We ran PBE on WAlSb (Fmm2, no. 42) and found that its D(E) averaged from about 0.4 eV below to about 0.4 eV above EF is 0.191 states/eV per atom.
We ran LDA on the (001) B1 magnesium oxide surface (6.3 Å film) and found that its E_vac − E_CBM is 1.49 eV. Experimentally, MgO (Fm-3m) has an electron affinity of 1 eV.
We ran WC on hexagonal Laves phase ScRu₂ and found that its D(E) averaged from about 0.4 eV below to about 0.4 eV above EF is 1.043 states/eV per atom.
We ran PBE on V_N× (site 4 of 4) in ordered Ga₀.₇₅Al₀.₂₅N (P3m1, no. 156) (32-atom cell) and found that its average outward breathing displacement of the defect's nearest neighbours is -0.054 angstrom and its greatest distance moved by any host atom is 0.074 angstrom.
We ran optB88-vdW on a (100) slab of zirconium disulfide (ZrS₂) (Pca2₁, no. 29) (6.4 Å film) (remark: doubtful: it includes the strain energy of another functional's geometry) and found that its surface energy σ is 1.15 J/m2.
We ran PBE on the (100) rutile ruthenium dioxide surface (11.2 Å film) and found that its D(E) averaged from about 0.2 eV below to about 0.2 eV above EF is 0.589 states/eV per atom.
When a free-standing 2D crystal of CrBr₂Cl is calculated with PBEsol (remark: doubtful: the cell and its end members may not have kept one structure), the mixing energy relative to isostructural CrBr₃ and CrCl₃ sheets is 2.763 meV/atom.
We ran PBEsol on a (001) slab of diiron arsenide (Fe₂As) (P4/nmm, no. 129) (11.6 Å film) and found that its D(E) averaged from about 0.2 eV below to about 0.2 eV above EF is 0.861 states/eV per atom, its spin polarization near the Fermi level is -44.82 % and its maximum local spin moment is 2.487 Bohr magnetons.
When V_Ti× in ordered Hf₀.₅Ti₀.₅B (P2₁/m, no. 11) (32-atom cell, from the pure elements) is calculated with PBE, the formation enthalpy is 4.67 eV.
We ran r²SCAN on the (110) zinc blende mercury telluride surface (6.9 Å film) and found that its E_vac − E_CBM is 4.08 eV. In experiments on HgTe (F-43m), the electron affinity is 5.5 eV.
We ran PW91 on Fe substituting for Rh (8-fold site) in Ru2Rh3CoAl6 (Pmmm) (16.7% Fe) and found that its D(E) averaged from about 0.4 eV below to about 0.4 eV above EF is 0.429 states/eV per atom.
When the (112̄0) TiHfCN surface (R3m, no. 160) (9.5 Å film) is calculated with r2SCAN+SOC (remark: doubtful: it includes the strain energy of another functional's geometry), the surface energy σ is 3.34 J/m2.
When a free-standing 2D crystal of ordered GeSe₀.₅Te₀.₅ (P2₁/m, no. 11) (2 layers) is calculated with HSE06@PBE (remark: doubtful: the cells may differ in a second way, such as a distortion that only some of them made, so their differences needn't come from the stated change), the theoretical Eg is 0.67 eV.
When O_N in ordered In₀.₅Al₀.₅N (R3̄m, no. 166) (1 in 14) is calculated with PBE, the length of lattice vector a is 3.112 angstrom, the length of lattice vector c is 15.59 angstrom, the mean dopant–neighbour distance over the 6 closest atoms is 2.276 angstrom and the change in average atomic volume is 1.663 %.
When Si2CGe (R3m) is calculated with PBE (remark: doubtful: it includes the strain energy of another functional's geometry), the ΔHf is 0.37 eV/atom.
We ran PBEsol on a thin (010)-oriented layer of PtNiGe₂ (about 11 Å thick (on the ordered crystal's own axes), with Al for the outermost Ge) (remark: doubtful) and found that its D(E) averaged from about 0.2 eV below to about 0.2 eV above EF is 0.405 states/eV per atom.
We ran PBE on the (112̄0) Mg₂Cd₂Se₃Te surface (P3m1, no. 156) (8.8 Å film) and found that its average nearest-neighbor distance is 2.606 angstrom, its film thickness t from the outermost nuclear positions is 7.448 angstrom and its minimum nearest-neighbour distance is 2.505 angstrom.
We ran PBE+D3(BJ) on S_Pt× (next to 2 S and 4 Se) in TiPt₃SSe₇ (Pm, no. 6) (24-atom cell) (remark: doubtful: the average over energy may be far from the value at the Fermi level itself, and can even change the other way) and found that its D(E) averaged from about 0.4 eV below to about 0.4 eV above EF is 0.251 states/eV per atom.
We ran PBE on the (10-10) surface of ZrTiN2 (R-3m) (4.5 Å film) and found that its average nearest-neighbor distance is 2.004 angstrom, its film thickness t from the outermost nuclear positions is 3.425 angstrom and its minimum nearest-neighbour distance is 1.901 angstrom.
When ordered CdSe₀.₂Te₀.₈ (R3m, no. 160) is calculated with PBE, the harmonic average of the effective mass of holes over crystal directions is 0.123 mₑ.
We ran PBEsol on the (100) CaBGeP surface (P4/nmm, no. 129) (10.0 Å film) and found that its surface energy σ is 0.75 J/m2.
When Sn2ZrTiO6 (R3m) is calculated with r2SCAN+rVV10, the stiffness matrix element C33 is 161.9 GPa, the stiffness matrix element C44 is 32.76 GPa, the highest zone-center phonon frequency of the computed cell is 799.1 cm⁻¹, the Poisson's ratio (Voigt–Reuss–Hill average) is 0.341, the vL (polycrystal) is 5.655 km/s and the transverse acoustic velocity vT in polycrystalline form is 2.781 km/s.
We ran HSE06@PBE on SrGaSiH (P3m1, no. 156) and found that its theoretical Eg is 0.99 eV.
When Mo substituting for Nb (site 1 of 2) in TaNbO5 (Pmm2) (1 in 4) is calculated with PBE, the length of lattice vector a is 3.851 angstrom, the cell length b is 7.462 angstrom, the length of lattice vector c is 6.213 angstrom, the mean dopant–neighbour distance over the 5 closest atoms is 1.923 angstrom and the change in average atomic volume is -0.219 %.
We ran PBE on the (101̄0) TiMoN₂ surface (P3̄m1, no. 164) (9.7 Å film) (remark: doubtful: it includes the strain energy of another functional's geometry) and found that its surface energy σ is 2.08 J/m2.
We ran PBEsol on the (100) PdNiSn₂ surface (Pmn2₁, no. 31) (5.8 Å film) and found that its average nearest-neighbor distance is 2.557 angstrom, its film thickness t from the outermost nuclear positions is 3.858 angstrom and its minimum nearest-neighbour distance is 2.479 angstrom.
When Se_Sb in rock salt yttrium antimonide (1 in 16) is calculated with PBEsol, the D(E) averaged from about 0.4 eV below to about 0.4 eV above EF is 0.179 states/eV per atom.
When a neutral Te interstitial in In8TeSSe6 (Cm) (32-atom cell, from the pure elements) is calculated with PBE+D3(BJ), the formation enthalpy is 1.30 eV.
When the (001) m-zirconia surface (7.8 Å film) is calculated with PBE0@PBE, the E_vac − E_CBM is 2.20 eV. As measured, ZrO2 (phase not stated) has an electron affinity of 2.5 eV.
When Mo2Se3Te (P3m1) (under -1.5% of biaxial strain in the (0001) plane) is calculated with r²SCAN, the theoretical largest spacing between adjacent energy levels near the Fermi level is 0.743 eV and the theoretical energy gap between occupied and unoccupied states is 0.743 eV. When Mo2Se3Te (alloy, P63/mmc) is measured, the optical gap is 1.42 eV (1 layer, photoluminescence peak).
When the (11-20) surface of SiC3 (R3m) (8.5 Å film) is calculated with r²SCAN, the E_vac − E_CBM is 4.98 eV.
We ran PBE on the (112̄0) TiCu surface (P6̄m2, no. 187) (8.1 Å film) and found that its average nearest-neighbor distance is 2.480 angstrom, its film thickness t from the outermost nuclear positions is 6.894 angstrom and its minimum nearest-neighbour distance is 2.409 angstrom.